HSE06@PBE run on spinel CdY2S4, ε_biax = +1% in the (001) plane, all other strains zero finished: computed smallest direct gap = 2.136 eV
GW (G0W0 from PBEsol) run on PtTiSi (F-43m), ε_biax = -2.4% in the (001) plane, all other strains zero finished: computed smallest direct gap = 2.375 eV
WC run on FeSi-type RuSi (P213) finished: computed smallest direct gap = 0.323 eV; vs experiment: band gap 0.26 eV (electrical transport)
HSE run on CdY2Se4 (P-6m2), 1.5 GPa finished: computed smallest direct gap = 1.757 eV
r²SCAN run on TiGeO4 (P-42_1m) finished: computed smallest direct gap = 1.916 eV
HSE06@PBE run on MoWO6 (Pmm2), ε = +1.5% along [001], all other strain components zero finished: computed smallest direct gap = 2.303 eV
GW (G0W0 from PBE) run on HfZrPb2O6 (R3m) finished: computed smallest direct gap = 3.727 eV
HSE run on La2ScAlO6 (C2/m), -1.5% biaxial strain in the (100) plane finished: computed smallest direct gap = 5.697 eV
HSE06@PBE run on GeSi9 (Cm), 6 GPa finished: computed smallest direct gap = 1.450 eV
BLYP run on BaSrTi2O6 (Fm-3m), -1.2% biaxial strain in the (110) plane finished: computed smallest direct gap = 1.875 eV; vs experiment: BaSrTi2O6 (alloy, Pm-3m): smallest direct gap 3.96 eV (film, optical transmittance)
GLLB-SC run on SnPtS4 (C2/m) finished: computed smallest direct gap = 1.675 eV
GGA-PBE run on chalcopyrite-type NaPN2, -2.4% biaxial strain parallel to (001) finished: computed smallest direct gap = 4.870 eV
HSEsol run on Ca3Zn6As3BiP2 (P31m), +0.8% uniaxial strain along [11-20] finished: computed smallest direct gap = 0.976 eV
GFN1-xTB (tight binding) run on 4H-SiC, +3.6% [11-20]/[1-100] shear strain finished: computed smallest direct gap = 3.042 eV; vs experiment: unstrained SiC (3C, F-43m): smallest direct gap 5.8 eV (X5v-X1c critical point transition, assigned with band calculation, reflectivity)
r2SCAN+rVV10 run on AlIn2P2Sb (Imm2), fixed In2AlAs2Sb cell finished: computed smallest direct gap = 0.380 eV
RPBE run on TaLaO4 (P2/c) finished: computed smallest direct gap = 4.290 eV
GGA-PBEsol run on SnPbSTe (R3m), 2 GPa (remark: doubtful: the gap is so narrow that the bands may be crossed or inverted) finished: computed smallest direct gap = 0.116 eV
HSE run on GeSnS2Se2, two-dimensional (2D) nanosheet, +1.2% equibiaxial in-plane strain finished: computed smallest direct gap = 1.206 eV
LDA (VWN) run on CuI (P4/nmm), uniaxially strained by -1% along [110] finished: computed smallest direct gap = 1.293 eV; vs experiment: unstrained CuI (F-43m): band gap 3.0 eV
GGA-PBE run on Cd2ZnTe3 (I-4m2) finished: computed smallest direct gap = 0.853 eV
GGA-PBEsol run on HfSiC2 (P63mc), +1% biaxial strain in the (10-10) plane finished: computed smallest direct gap = 0.992 eV
r2SCAN+D3(BJ) run on Ge3Si3N8 (Imm2), ε = -4.5% along [100], all other strain components zero finished: computed smallest direct gap = 2.957 eV
GFN1-xTB (tight binding) run on anatase (TiO2), -1% biaxial strain parallel to (100) finished: computed smallest direct gap = 1.716 eV; vs experiment: unstrained TiO2 (anatase, I41/amd): smallest direct gap 3.98 eV (experiment quoted from earlier work)
GGA-PBEsol run on YAgCs2Cl6 (Fm-3m), +1% biaxial strain parallel to (001) finished: computed smallest direct gap = 3.992 eV
GGA-PBE run on SiO2 (Imma), +0.8% biaxial strain in the (100) plane finished: computed smallest direct gap = 5.351 eV; vs experiment: unstrained SiO2 (P42/mnm): optical gap 8.75 eV (single crystal, 290 K, optical absorption threshold)
rSCAN run on ScLaO3 (C2/m), ε_biax = -1.5% in the (100) plane, all other strains zero finished: computed smallest direct gap = 3.601 eV; vs experiment: unstrained ScLaO3 (Pnma): band gap 6.0 eV (onset of optical conductivity)
PBE0 run on zinc-blende BP (F-43m), -2.4% biaxial strain parallel to (110) finished: computed smallest direct gap = 4.736 eV; vs experiment: BP (F-43m): smallest direct gap 4.25 eV (film, photo- and electroreflectance)
HSE run on PI3 (R-3), ε = -1.5% along [1-100], all other strain components zero finished: computed smallest direct gap = 2.879 eV
PBE0@PBE run on Sn3S5Se (P3m1), +0.75% biaxial strain parallel to (0001) finished: computed smallest direct gap = 2.605 eV
r²SCAN run on TiPbO3 (R3m) finished: computed smallest direct gap = 2.816 eV
GGA-PBEsol run on cubic double perovskite TaBiBa2O6 finished: computed smallest direct gap = 2.528 eV; vs experiment: TaBiBa2O6 (R-3): band gap 3.2 eV (film, 40 nm, optical absorption)
HSE06@PBE run on ZnMgGe2O6 (R3), uniaxially strained by +0.8% along [0001] finished: computed smallest direct gap = 4.908 eV